| Compound | Space group | System | Functional | Remark | Result | observed |
|---|---|---|---|---|---|---|
| ordered Hf0.5Zr0.5O2 | Pc | - | PBE | - | volume per atom 12 A^3/atom | - |
| half-Heusler YPdBi | F-43m | - | PBEsol | - | volume per atom 24 A^3/atom | - |
| Cd2SeTe | P-6m2 | at 4.5 GPa | PBE | - | ΔV/V_0 -6.958 % | - |
| InGaAsSb | Pmm2 | +0.8% biaxial strain in the (100) plane | PBE | - | volume per atom 30 A^3/atom | - |
| BaO2Zr | R3m | - | SevenNet-0 (machine-learned potential) | - | heat of formation -2.4 eV per atom | - |
| wurtzite boron arsenide | - | +2.4% biaxial (0001) strain at constant perpendicular cell length | PBEsol | - | average nearest-neighbor distance 2.094 Å; shortest B–neighbor distance in the first coordination shell 2.094 Å; longest center-to-vertex distance in the B coordination polyhedron 2.103 Å | - |
| Pb2ZrTiO6 | P4/mmm | - | LDA | - | volume per atom 13 A^3/atom | - |
| ordered YSc0.5In0.5N2 | R-3m | - | PBEsol | - | lowest Γ-point phonon frequency excluding acoustic modes (imaginary reported as negative) 92.12 cm-1 | - |
| CoPt | Pm-3m | same cell size and shape as CoFe | PET-OMat-S (machine-learned potential) | without LO-TO splitting | maximum zone-center phonon frequency (no LO-TO splitting) 299 cm-1 | - |
| 6H-zinc sulphide | P63mc | P63mc (form 2) before relaxation | PBEsol | - | theoretical density 4.210 g/cc; average nearest-neighbor distance 2.319 Å; lattice parameter a 3.786 Å; c 18.58 Å; minimum nearest-neighbour distance for Zn 2.318 Å | density 4.099 g/cm³ (6H), a = 3.82, c = 18.71 Å (6H) |
| AlBiInP | R3m | - | PET-MAD-S 1.6 (machine-learned potential) | - | heat of formation -0.1 eV per atom | - |
| ordered CsPbCl1.5Br1.5 | Cm | - | LDA | - | lattice parameter a 8.086 Å; lattice parameter b 7.951 Å; c 11.33 Å; theoretical density 4.679 g/cc; average nearest-neighbor distance 2.983 Å; β (conventional cell) 90.18 degrees | - |
| Co3PdPt3 | R3 | - | AM05 | - | total magnetic moment per atom 1.0 μB per atom | - |
| MnFe4Ni11 | Cm | +2.4% biaxial strain in the (010) plane | AM05 | - | electronic DOS in a window of about ±0.4 eV centered on the Fermi energy 1.064 states/eV per atom; spin polarization near the Fermi level -49.61 %; maximum local spin moment 3.146 μ_B | - |
| cinnabar HgTe | P3121 | - | GW (G0W0 from PBE) | - | theoretical energy gap 0.7 eV | HgTe (F-43m): band gap 0.0 eV (300 K) |
| In2GaAlSb4 | Pmm2 | +1% uniaxial strain along [010] | LDA | - | strain energy 0.636 meV atom⁻¹; longitudinal stress in uniaxial tension (+) or compression (−) 0.675 GPa | - |
| CuAl3 | R-3m | +0.5% biaxial strain in the (11-20) plane | PBE | doubtful | perpendicular strain ε_⊥ along the (11-20) normal -0.504 % | - |
| silver nitrite | Imm2 | - | GW (G0W0 from PBE) | - | theoretical energy gap 3.1 eV | - |
| AuLiS | P63/mmc | - | HSEsol | - | theoretical energy gap 0.2 eV | - |
| open-framework silicon (Si24) | Cmcm | [010] axis strained uniaxially by -2.4% | PBE | - | m_h* (harmonic average over directions) 0.293 m₀; strain energy 7.029 meV atom⁻¹; longitudinal stress in uniaxial tension (+) or compression (−) -4.225 GPa | unstrained Si (phase not stated): hole mass 0.16 m_e (lowest hole mass) |
| MnO3Zn | R32 | under biaxial strain of +3% in the (0001) plane | PBEsol | - | theoretical minimum direct band gap 1.251 eV | - |
| As4I4SSe3 | Pm | - | PET-MAD-S 1.6+D3(BJ) (machine-learned potential) | - | heat of formation -0.3 eV per atom | - |
| HfS4W | P-4m2 | - | PBE | - | theoretical energy gap 0.0 eV | - |
| arsenic triiodide | R-3 | [1-100] axis strained uniaxially by +2% | rev-vdW-DF2 | - | volume per atom 37 A^3/atom | unstrained AsI3 (R-3): volume 40.19 Å³/atom (diffraction) |
| LuAP | Imma | - | r2SCAN | - | volume per atom 10 A^3/atom | - |
| Ge5Pb3 | C222 | - | PBEsol | - | heat of formation 0.2 eV per atom | - |
| cubic perovskite STO | - | - | PBE0 | - | theoretical energy gap 4.0 eV | band gap 3.3 eV (perovskite) |
| GeSi2 | P3m1 | [0001] axis strained uniaxially by -2% | GFN1-xTB (tight binding) | - | lowest Γ-point phonon frequency excluding acoustic modes (imaginary reported as negative) 60.80 cm-1 | - |
| Ag2Pd7Sn3 | P3m1 | - | MACE-MPA-0 (machine-learned potential) | - | heat of formation -0.4 eV per atom | - |
| FeSi-type OsSi | P213 | - | GW (G0W0 from PBE) | - | theoretical energy gap 0.8 eV | band gap 0.34 eV (cubic FeSi type, 300 K) |
| SnCdSe2 | - | sheet | PBEsol | doubtful | ionisation energy 5.5 eV | - |
| Fe5Ni3 | C222 | - | EAM (force field) | doubtful: it relaxed to a cell whose proportions differ from the given one's by over 8% | volume per atom 11 A^3/atom | - |